Computed values

At the DFT-PBEsol level, Pt4Ni2Ge2Si in Amm2 (-1% biaxial strain in the (001) plane) shows a DOS within ~0.2 eV of E_F of 0.235 states/eV per atom, an energy difference ΔE with respect to the unstrained lattice of 2.330 meV/atom and an average in-plane normal stress (+ tensile, − compressive) of -2.579 GPa.
Measurements on unstrained FeNi (alloy, Fm-3m) find an ordered moment of 2.6 μB (for Fe, neutron diffuse scattering). According to DFT-PBE, FeNi in #8 (under biaxial strain of -2% in the (001) plane) has a DOS within ~0.2 eV of E_F of 0.814 states/eV per atom, a near-E_F spin polarization of -58.93 %, a maximum local spin moment of 2.680 μB, an energy difference ΔE with respect to the unstrained lattice of 7.763 meV/atom and an average in-plane normal stress (+ tensile, − compressive) of -5.367 GPa.